Calculated properties

PBEsol gives CdZn$_4$Se$_3$Te$_2$ (space group R3m) an a of 4.156 angstrom, a unit-cell parameter c of 51.45 angstrom, a crystallographic density D$_x$ of 5.605 g/cc, an avg. NN distance r$_{NN}$ of 2.509 angstrom and a shortest interatomic distance of 2.433 angstrom.
PBE+D3(BJ) predicts that a (001) film of MgO (about 8 Å thick) has an EA of 1.5 eV.
HSE06 gives a neutral Se monovacancy (site 2 of 3) in a sheet of ZrSSe (24-atom cell) (remark: doubtful: the k-mesh, or the interpolation on it, may be too coarse) an IP of 5.1 eV.
MACE-MPA-0+D3(BJ) (machine-learned potential) gives Bi$_2$Sb$_2$Se$_3$Te$_3$ (space group Cm) an incompressibility of 31 GPa.
LAK gives a (110) slab of aluminum arsenide (AlAs) (10.1 Å film) an EA of 4.3 eV. Experimentally, AlAs (F-43m) has an electron affinity of 3.5 eV (approximate value).
PBE gives the (010) surface of TaNbW2Si8 (space group Cmm2) (8.0 Å film) (remark: doubtful: it includes the strain energy of another functional's geometry) a surface energy σ of 2.2 J/m2.
LDA predicts that a sheet of Hg2AsI (space group R3m) (1 layer) has a DOS within ~0.2 eV of E$_F$ of 0.085 states/eV per atom.
MACE-MPA-0+D3(BJ) (machine-learned potential) gives an atomically thin sheet of HfPtS$_2$Se$_2$ (space group Pm) (2 layers) an energy of cleavage of 0.6 J/m2.
LDA gives InAlO$_3$ (space group C2/m) an E$_{form}$ of -2.6 eV atom⁻¹.
PBE gives a (11-20) slab of iron palladium (FePd) (space group R-3m) (6.7 Å film) a magnetization M of 1.7 Bohr magnetons per atom.
r2SCAN predicts that ScTlS$_2$ (space group P6$_3$/mmc) has an a of 3.785 angstrom, a unit-cell parameter c of 14.96 angstrom, a crystallographic density D$_x$ of 5.607 g/cc, an avg. NN distance r$_{NN}$ of 2.750 angstrom and a shortest interatomic distance of 2.603 angstrom. Measurements on it find a = 3.761, c = 14.942 Å (powder).
PBEsol gives a (010) slab of ordered Ga$_{0.5}$Al$_{0.5}$As (space group Cm) (6.0 Å film) an EA of 5.0 eV.
PBEsol gives TlAuP$_2$ (space group R3m) an a of 4.040 angstrom and a unit-cell parameter c of 20.03 angstrom.
optB88-vdW predicts that the (110) surface of TiTaC2 (space group P4/mmm) (13.3 Å film) has an electron work function of 4.2 eV.
SCAN gives a (11-20) slab of ordered CdS$_{0.6}$Se$_{0.4}$ (space group R3m) (8.4 Å film) a calculated smallest direct gap of 1.932 eV.
PBE+D3(BJ) gives a sheet of WMoS4 (space group Pm) (3 layers) an avg. NN distance r$_{NN}$ of 2.403 angstrom, a thickness between the outermost atoms of 15.22 angstrom and a mean interlayer d-spacing of 6.039 angstrom.
optB88-vdW gives a (001) slab of zirconium germanate (ZrGeO$_4$) (space group I4$_1$/a) (7.9 Å film) (remark: doubtful: it includes the strain energy of another functional's geometry) a surface energy σ of 1.2 J/m2.
MEAM (force field) predicts that the (110) surface of B2 PdAl (space group Pm-3m) (10.9 Å film) has a surface energy σ of 1.5 J/m2.
PBEsol predicts that a (001) slab of orthorhombic barium hydride (7.8 Å film) has a surface energy σ of 0.5 J/m2.
LDA predicts that Mn substituting for Co in CoNiSi4 (space group P4/mmm) (1 in 4) has a DOS within ~0.4 eV of E$_F$ of 0.301 states/eV per atom.
PBE gives a (10-11) slab of PtNi$_2$ (space group P-3m1) (8.5 Å film) an electron work function of 4.7 eV.
PBEsol gives β-quartz germanium oxide (space group P6$_2$22) (remark: doubtful: it includes the strain energy of another functional's geometry) an E$_{form}$ of -1.6 eV atom⁻¹. As measured, GeO2 (phase not stated) has a formation enthalpy of -538 kJ/mol (298 K).
WC gives indium(III) antimonide (InSb) (space group P4/nmm) a DOS within ~0.2 eV of E$_F$ of 0.267 states/eV per atom and a mean Fermi velocity ⟨v$_F$⟩ of 6.360 10⁵ m/s.
PBEsol predicts that Hg replacing In in ordered In$_{0.5}$Al$_{0.5}$Sb (space group R3m) (1 in 7) has an a of 4.462 angstrom, a unit-cell parameter c of 21.98 angstrom, an average bond length at the dopant site (4 nearest neighbors) of 2.752 angstrom and a relative variation of the volume per atom of -0.471 %.
MACE-MPA-0 (machine-learned potential) predicts that an atomically thin sheet of Ga$_6$Te$_2$Se$_3$S has an E$_{form}$ of -0.5 eV atom⁻¹.
PBEsol predicts that a (001) slab of naquite (iron monosilicide) (8.8 Å film) (remark: doubtful) has an electron work function of 4.7 eV.
LDA gives As substituting for S in SnPtSSe3 (space group P3m1) (1 in 4) a DOS within ~0.4 eV of E$_F$ of 0.206 states/eV per atom.
RPBE+D3 gives a (11-20) slab of hexagonal gallium(III) phosphide (7.7 Å film) an EA of 3.6 eV. Measurements on GaP (F-43m) find an electron affinity of 4 eV (300 K).
r2SCAN predicts that Nb$_6$BiSb (space group Pm-3) has an incompressibility of 174 GPa.
PBEsol predicts that a (010) slab of BaSeS (space group Cc) (7.2 Å film) has a calculated VBM–CBM gap of 1.1 eV.
PBE predicts that TiHfTaNbO$_8$ (space group P-1) has an average distance between Ta and its 6 nearest neighbours of 2.016 angstrom.
PET-OMat-S (machine-learned potential) gives a (001) slab of WAl$_{12}$ (space group Im-3) (11.4 Å film) a surface energy σ of 1.2 J/m2.